We ran PBE on rhombohedral zirconium niobium oxide ZrNb₃O₆ [R3̄, rhombohedral] and found that its bulk modulus is 134 GPa.

We ran r2SCAN on Hf2MnNi [Fm-3m] and found that its maximum magnetic moment on an individual atom is 0.65 μ_B, its saturation magnetization is 0.18 T, its magnitude of the spin polarisation P at the Fermi energy is 23 % and its energetic preference for ferromagnetism over the lowest-lying alternative ordering is 1 meV per magnetic atom.

We ran r2SCAN+rVV10 on antifluorite K₂ReCl₆ and found that its mass per unit volume is 3.45 g cm⁻³, its energy above the convex hull of competing phases is -102 meV atom⁻¹ and its cohesive energy per atom is 3.60 eV per atom. Experimentally, it has a density of 3.34 g/cm³.

We ran vdW-DF-cx on trigonal LaGeBr [P3̄m1, trigonal] and found that its exfoliation energy is 13.3 meV Å⁻², its ionisation energy of a free-standing layer is 4.18 eV, its net magnetic moment per unit area of a freestanding monolayer is 0 μB per nm², its computed Eg(monolayer) − Eg(bulk) is 0.00 eV and its work function difference ΔΦ between the two faces of a free-standing layer is 0.00 eV.

When Li4ZnO3 [Cm] is calculated with r2SCANh, the mean atomic volume is 9.1 Å^3/atom.

We ran r2SCAN on tetragonal Zr-Cd compound Zr₂Cd [I4/mmm, tetragonal] and found that its mean atomic volume is 22.2 Å^3/atom.

We ran r2SCAN+rVV10 on Rb2TlInSe4 [I-42m] and found that its ΔEf is -0.96 eV per atom.

When tetragonal potassium palladium bromide K₂PdBr₅ [P4/mmm, tetragonal] is calculated with HSE06, the computed lowest direct bandgap is 0.88 eV.

When monoclinic lithium iron chloride Li₂FeCl₅ [C2/c, monoclinic] is calculated with a test of r2SCAN+U's magnetic order (no splitting calculated), the mean altermagnetic spin-splitting energy calculated with the HSE06 hybrid functional is 0.000 eV.

When NiTeSe [P213] is calculated with a Pourbaix diagram (r2SCAN, with tabulated energies of ions and oxides), the fraction of non-O, non-H atoms dissolved or released as gas at pH 0 and 0 V is 67 %, the V(O-containing solid products)/V(parent) at pH 0, E = 0 V is 0.0 and the thermodynamic driving force for aqueous decomposition at pH 0 and a potential of 0 V is 0.24 eV per atom.

We ran r2SCAN+rVV10 on orthorhombic potassium beryllium phosphide K₂BeP₂ [Pnma, orthorhombic] and found that its mean atomic volume is 22.6 Å^3/atom.

We ran r2SCAN+U+rVV10 on orthorhombic Mn₄AsCl₅ [Imma, orthorhombic] and found that its maximum magnetic moment on an individual atom is 4.27 μ_B, its saturation magnetization is 0.00 T and its energetic preference for ferromagnetism over the lowest-lying alternative ordering is -166 meV per magnetic atom.